PdRb$_{2}$SeS (space group C2/m); PBE0; bulk modulus 31 GPa
CuZnO$_{2}$ (space group P4/mmm); HSE06+D3(BJ); theoretical band gap 0.00 eV
Pb$_{3}$MgSe$_{3}$Te (space group R3m); GFN1-xTB (tight binding); volume 27.9 Å³/atom
Fr2SbIBr4 (space group I4mm); DFT-PBEsol; hole mass (harmonic mean over directions) 1.875 m_e; shear modulus (Hill average) 5.24 GPa; Young's modulus (Hill average) 13.24 GPa; elastic constant C11 14.53 GPa; elastic constant C12 5.12 GPa
Y$_{2}$CO (space group R-3m); DFT-PBEsol (remark: doubtful: the average over energy may be far from the value at the Fermi level itself, and can even change the other way); density of states within about 0.4 eV of the Fermi level 0.249 states/eV per atom
Mo$_{3}$Ta$_{2}$Nb (space group Cmm2); r2SCAN+SOC; volume 16.7 Å³/atom
AgCs$_{5}$Cl$_{4}$ (space group I4/mmm), ε_[001] = -0.8%, uniaxial; hybrid DFT (HSE06) (remark: without LO-TO splitting); top optical phonon 135 cm-1
ZnSrC$_{2}$O$_{6}$ (space group R-3); DFT (r2SCAN); energy of formation -2.02 eV/atom
In$_{3}$ZnLaBa (space group P3m1); DFT-PBEsol (remark: doubtful: the cell and its end members may not have kept one structure); energy of mixing from BaLaZn4 and BaLaIn4 in the P6/mmm structure -40 meV/atom
ZnSc$_{2}$O$_{4}$ (space group R3m); SOGGA11; mean electron mass 0.50 m_e
Cd2Hg2ZnSe5 (space group Cm), -0.75% biaxial strain in the (001) plane; PET-OMAD-S (machine-learned potential) (remark: without LO-TO splitting); top optical phonon 210 cm-1
SrCu4Ag (space group F-43m), on the lattice of SrPd4Ag; revTPSS; density of states within about 0.2 eV of the Fermi level 0.531 states/eV per atom
Sn$_{4}$In$_{2}$Pd$_{5}$Ni (space group Immm); DFT (r2SCAN); mean distance from Pd to its 10 nearest neighbours 2.778 Å
PuCs$_{2}$Cl$_{6}$ (space group P-3m1), under biaxial strain of +2.4% in the (11-20) plane, other dimensions fixed; DFT (r2SCAN); largest spin moment on one atom 3.854 μB; energy relative to the unstrained cell 3.447 meV/atom; mean in-plane stress, positive in tension 0.640 GPa
YClBr$_{2}$ (space group C2/m), +0.75% (001) biaxial strain; DFT (LDA); lowest optical phonon at the zone centre (negative if imaginary) 37.93 cm⁻¹
Al$_{2}$RhRu$_{2}$Ti (space group Cmmm), ε_[010] = +2.4%, uniaxial; MACE-MPA-0 (machine-learned potential) (remark: without LO-TO splitting); top optical phonon 315 cm-1
InYO$_{3}$ (space group P6$_{3}$/mmc); MACE-MPA-0 (machine-learned potential); lowest optical phonon at the zone centre (negative if imaginary) -72.07 cm⁻¹
FeB (space group Cmcm), under biaxial strain of +2.4% in the (001) plane, other dimensions fixed; DFT-PBEsol; density of states within about 0.2 eV of the Fermi level 0.794 states/eV per atom; mean Fermi velocity 2.742 10⁵ m/s; spin polarisation near the Fermi level -44.32 %; largest spin moment on one atom 1.401 μB; energy relative to the unstrained cell 15.79 meV/atom; mean in-plane stress, positive in tension 12.62 GPa; vs experiment: unstrained FeB (Pnma): ordered moment = 1.1 μB (for Fe, 4 K, magnetisation)
MnCs$_{2}$I$_{5}$Br (space group I4mm); HSE03; theoretical band gap 0.00 eV
tetragonal YC2 (space group I4/mmm), -2% biaxial strain in the (001) plane; PET-OMat-S (machine-learned potential); lowest optical phonon at the zone centre (negative if imaginary) 347.3 cm⁻¹
PbSn$_{3}$Rh$_{2}$ (space group Fmm2); DFT-PBEsol; density of states within about 0.2 eV of the Fermi level 0.414 states/eV per atom; shear modulus (Hill average) 51.23 GPa; Young's modulus (Hill average) 134.2 GPa; Poisson's ratio (Hill average) 0.310; longitudinal speed of sound in a polycrystal 4.172 km/s; transverse speed of sound in a polycrystal 2.190 km/s
Ir$_{2}$SeSF$_{2}$ (space group Pm); HSE06+D3; theoretical band gap 2.43 eV
TaZr$_{2}$Si$_{6}$ (space group C222); PBEsol+SOC; density of states within about 0.2 eV of the Fermi level 0.292 states/eV per atom
ZnAgAu$_{2}$ (space group Fm-3m), at a pressure of 16 GPa; hybrid DFT (HSE06); lowest optical phonon at the zone centre (negative if imaginary) 112.4 cm⁻¹